crystal & symmetry & case & functional & remark & result & measured \\
\hline
KF & Fm-3m & (001) surface, 13.5 Å film & TPSS & - & ionisation energy 5.99 eV & KF (Fm-3m): ionisation energy 10.44 eV (photoelectric threshold) \\
Zn$_{6}$S$_{5}$Se & P3m1 & antimony replacing sulfur (site 3 of 5), 1 out of 20 & SevenNet-0 (machine-learned potential) & - & substitutional energy 2.59 eV & - \\
Cd3SSeTe & Imm2, no. 44 & (0 1 0) surface, 8.9 Å thick film & PBEsol & - & ionisation energy 5.47 eV & - \\
Ga$_{5}$AlP$_{6}$ & Cm & (010) face, 11.5 Å thick film & PBEsol & - & specific surface energy 0.87 J/m² & - \\
Zr$_{2}$CN & R$\bar{3}$m & (11$\bar{2}$0) face, 6.5 Å thick film & PBEsol & - & mean NN distance 2.151 Å; vertical distance between the film's topmost and bottommost nuclei 4.797 Å; shortest interatomic distance 2.135 Å & - \\
SrCa & P4/mmm & (110) face, 11.5 Å thick film & HSE06 & - & WF 2.60 eV & - \\
YPbPS & P4/mmm & (110) face, 11.6 Å thick film & PBE & doubtful & density of states within about 0.2 eV of the Fermi energy 0.073 states/eV per atom & - \\
ZrWGe2Si2 & Amm2 & (010) surface, 4.8 Å film & PBE & - & mean NN distance 2.573 Å; vertical distance between the film's topmost and bottommost nuclei 3.132 Å; shortest interatomic distance 2.445 Å & - \\
SnGeSi$_{4}$ & Imm2 & neutral silicon vacancy (next to 2 Ge and 2 Si), 30-atom cell, chemical potentials of the pure elements & r2SCAN & doubtful: it includes the strain energy of another functional's geometry & energy of formation 3.50 eV & - \\
Mg$_{2}$Fe$_{2}$Cl$_{2}$I$_{5}$Br & - & 2D slab & HSE06 & doubtful: the run may have ended in a false, metastable or unconverged electronic or spin state & computed band-gap energy 2.66 eV & - \\
LiGaAsI & R3m & neutral Ga interstitial, 28-atom cell & MS2 & - & computed widest DOS gap near the Fermi level E$_{F}$ 0.612 eV; computed highest occupied to lowest unoccupied eigenvalue gap 0.000 eV & - \\
Ge$_{2}$BiSb$_{3}$Te$_{8}$ & P1 & neutral tellurium vacancy (site 1 of 8), 28-atom cell, chemical potentials of the pure elements & LDA & doubtful: it includes the strain energy of another functional's geometry & energy of formation 0.79 eV & - \\
LiTiPO5 & Pnma & neutral Li vacancy, 32-atom cell, from the pure elements & MACE-MPA-0 (machine-learned potential) & - & energy of formation 3.87 eV & - \\
Sn3SiS8 & - & Sb substituting for Sn (site 2 of 2) in a sheet, 1 in 6 & optB86b-vdW & doubtful: it includes the strain energy of another functional's geometry & substitutional energy 0.96 eV & - \\
Sc$_{2}$GaAlO$_{6}$ & R3 & - & HSE06 & - & computed band-gap energy 5.71 eV & - \\
Cd$_{2}$Zn$_{3}$S$_{5}$ & Cm & neutral zinc self-interstitial, 30-atom cell, chemical potentials of the pure elements & PBE & - & energy of formation 2.23 eV & - \\
MoIr$_{3}$ & Pm$\bar{3}$m & - & PBEsol & - & mean atomic volume 14.3 A^3/atom & MoIr3 (P63/mmc): volume 14.29 Å³/atom (diffraction) \\
stannite Cu2ZnGeSe4 & I-42m & Pb substituting for Cu, 25% Pb & r2SCAN & - & unit cell dimension a 5.771 Å; lattice constant c 11.61 Å; average bond length at the dopant site (4 nearest neighbors) 2.874 Å; volumetric strain based on volume per atom 10.89 % & - \\
BaCd$_{2}$CTe & P3m1 & - & PBE & - & bulk modulus B$_{0}$ 44 GPa & - \\
AlInO$_{3}$ & R3c & (11$\bar{2}$0) face, 5.2 Å thick film & HSE06@PBE & - & ionisation energy 7.59 eV & - \\
BaSrF$_{4}$ & R$\bar{3}$m & (11$\bar{2}$0) face, 4.3 Å thick film & PBE & - & ionisation energy 6.85 eV & - \\
cubic gallium antimonide & - & (110) face, 11.0 Å thick film & HSE06 & - & ionisation energy 4.86 eV & ionisation energy 4.76 eV (single crystal, (110) face, photoelectric threshold) \\
Mg$_{4}$AsCl$_{5}$ & P$\bar{6}$2m & - & WC & - & computed band-gap energy 2.53 eV & - \\
TiPtSi & I$\bar{4}$m2 & neutral silicon vacancy, -0.8% biaxial strain in the (001) plane of the ordered structure, 24-atom supercell, referenced to the pure elements & PBE & - & energy of formation 3.76 eV & - \\
TaNbTc2 & Fm-3m & - & r2SCAN & doubtful & density of states within about 0.2 eV of the Fermi energy 0.287 states/eV per atom & - \\
Ir2NiSi6 & I4/mmm & - & PBEsol & - & density of states within about 0.2 eV of the Fermi energy 0.267 states/eV per atom & - \\
W$_{2}$Mo & Cmmm & (010) face, 14.3 Å thick film & PBE & - & specific surface energy 3.65 J/m² & - \\
wurtzite ZnSe & P63mc & (10-10) surface, 10.5 Å film & PBEsol & doubtful: it includes the strain energy of another functional's geometry & specific surface energy 0.36 J/m² & ZnSe (F-43m): surface energy 0.6 J/m² ((110) face, fracture energy, fracture experiments) \\
BaSr2Sn3O9 & P-3m1 & - & PBEsol & - & electron effective mass m* 0.13 mₑ & - \\
ThPt$_{2}$Si$_{2}$ & P4/nmm & (100) face, 8.5 Å thick film & r2SCAN & - & mean NN distance 2.545 Å; vertical distance between the film's topmost and bottommost nuclei 6.660 Å; shortest interatomic distance 2.381 Å & - \\
(100)-oriented BaSrHf2O6 surface & I-42m & 11.7 Å thick film & vdW-DF-C09 & - & electron affinity 1.95 eV & - \\
Sn$_{4}$SeS$_{3}$ & Pm$\bar{3}$m & - & LDA & - & highest phonon frequency at q = 0 for the cell used in the calculation 114.6 1/cm & - \\